DFT results

compound	symmetry	system	functional	remark	result	experiment
Si5GeN8	Cc	-0.8% uniaxial strain along [100]	revPBE+D3(BJ)	-	effective mass of electrons 0.59 m_e	-
InGa3Se3S	P3m1	-	r2SCAN+D4	-	effective mass of electrons 0.15 m_e	-
GeSi2	Imm2	at 0.5 GPa	GFN1-xTB (tight binding)	without LO-TO splitting	highest optical phonon frequency at Γ 439 cm-1	-
CsBa	C2/m	-0.5% uniaxial strain along [010]	PBEsol	-	density of states N(E) averaged over approximately EF ± 0.2 eV 1.452 states/eV per atom; strain energy per atom 0.046 meV per atom; tension-positive uniaxial stress -0.023 GPa	-
CrTiCN	Pmmm	+2.4% biaxial strain parallel to (001)	PBEsol	-	magnetic moment 0.00 Bohr magnetons per atom	-
intermetallic Mn₃CoPdNi	P4mm	-	optB88-vdW	-	density of states N(E) averaged over approximately EF ± 0.2 eV 0.525 states/eV per atom; spin polarisation of the electronic states near the Fermi level 4.72 %; largest local magnetic moment (spin contribution) 3.814 Bohr magnetons	-
AgCu7O4	C2/m	+4.5% biaxial strain in the (001) plane	PBE0	-	computed smallest direct gap 2.503 eV	-
Pb₂SeSO₆	Pm	-	SevenNet-0 (machine-learned potential)	-	cell volume per atom 16.2 Å3/atom	-
Ga₃Al₃P₅As	Pmm2	-	PET-MAD-S 1.6 (machine-learned potential)	without LO-TO splitting	highest optical phonon frequency at Γ 452 cm-1	-
Na₂NI	P6̄m2	-	PBEsol	-	density of states N(E) averaged over approximately EF ± 0.2 eV 0.300 states/eV per atom	-
L12 Pd₃Fe	-	-	BLYP	-	magnetic moment 1.08 Bohr magnetons per atom	saturation moment per atom = 1.09 μB (experimental moment per formula unit)
Cu₃AsSe₃S	R3m	-	LDA	-	density of states N(E) averaged over approximately EF ± 0.2 eV 0.621 states/eV per atom	-